BeGeN$_{2}$ [I$\bar{4}$2d, tetragonal]; DFT-r2SCAN; lattice constant a 4.182 Å; lattice constant c 8.439 Å; density 4.934 g/cm³; mean distance to the nearest neighbour 1.796 Å; shortest distance from N to its first shell of neighbours 1.774 Å; longest distance from N to its first shell of neighbours 1.861 Å
Al$_{3}$As$_{3}$InSb [P3m1, trigonal], +1.5% isotropic strain within the (10$\bar{1}$0) plane; DFT-PBEsol; volume 26.1 Å³ per atom
BrCl$_{4}$Cs$_{2}$IS [I4mm, tetragonal]; DFT-PBEsol; volume 31.3 Å³ per atom
GeO$_{6}$SSr [P312, trigonal]; SevenNet-l3i5 (machine-learned potential) (remark: without LO-TO splitting); highest zone-center phonon 746 cm⁻¹
AlCa$_{2}$Ga [Cmcm, orthorhombic]; DFT-HSE06; formation energy -0.35 eV per atom
WC-type VN [P-6m2]; DFT (LDA); volume 8.2 Å³ per atom; vs experiment: VN (Fm-3m): volume = 8.79 Å³/atom (diffraction)
PdRuF6 [R-3], +1% biaxial strain in the (0001) plane, other dimensions held; DFT-PBEsol (remark: doubtful: two programs disagree under PBEsol); magnetic moment 0.00 μB per atom
F$_{6}$InMg [Fm$\bar{3}$m, cubic]; PET-MAD-S 1.6 (machine-learned potential); bulk modulus 73 GPa